First-principles data

- Cs2PbCl2Br2 in I4/mmm: SevenNet-0 (machine-learned potential) (remark: without LO-TO splitting) highest phonon wavenumber at q = 0 (without LO–TO splitting) 117 cm-1
- rhombohedral arsenic in R-3m: rVV10 highest zone-center phonon frequency of the computed cell 316.5 cm-1
- NaLiZrSe3 in C2/m, -1.6% biaxial strain in the (001) plane: PET-MAD-S 1.6 (machine-learned potential) lowest zone-centre optic mode frequency (negative when imaginary) 60.11 cm-1
- tetragonal TlKH2Cl4 in I422: PBEsol elastic stiffness coefficient c13 11.36 GPa, elastic stiffness coefficient c33 21.85 GPa, elastic stiffness coefficient c44 6.60 GPa, ν_VRH 0.304, vL (polycrystal) 2.874 km s⁻¹, transverse sound velocity vt of the polycrystalline aggregate 1.526 km s⁻¹
- tetragonal titanium(IV) selenide in P4_2/mnm: LDA+U (remark: without LO-TO splitting) highest phonon wavenumber at q = 0 (without LO–TO splitting) 319 cm-1
- cubic LiCaZrAu intermetallic in F-43m: PET-OMAD-S+D3(BJ) (machine-learned potential) vL (polycrystal) 4.077 km s⁻¹, transverse sound velocity vt of the polycrystalline aggregate 2.086 km s⁻¹, elastic-constant Debye temperature TD 258.6 K
- tetragonal iron hemiboride, under an applied pressure of 8 GPa: PET-OMat-S (machine-learned potential) volume 8.8 Å3/atom [experimental value: Fe2B (I4/mcm) at ambient pressure: volume = 9.24 Å³/atom (diffraction)]
- orthorhombic Mg3PbSSe3 in Pmm2: GLLB-SC electron effective mass 0.54 m_0
- SrCaMg4In2Sn2 in Amm2: HSE06 enthalpy of formation -0.40 eV atom⁻¹
- rhombohedral ordered ZnS0.8Te0.2 in R3m, under an applied pressure of 3 GPa: PBEsol (remark: without LO-TO splitting) highest phonon wavenumber at q = 0 (without LO–TO splitting) 355 cm-1
- CrRh4 in I4/mmm: PBEsol enthalpy of formation -0.05 eV atom⁻¹
- rhombohedral Cd3SnSe2Te2 in R3m: HISS calculated VBM–CBM gap 0.00 eV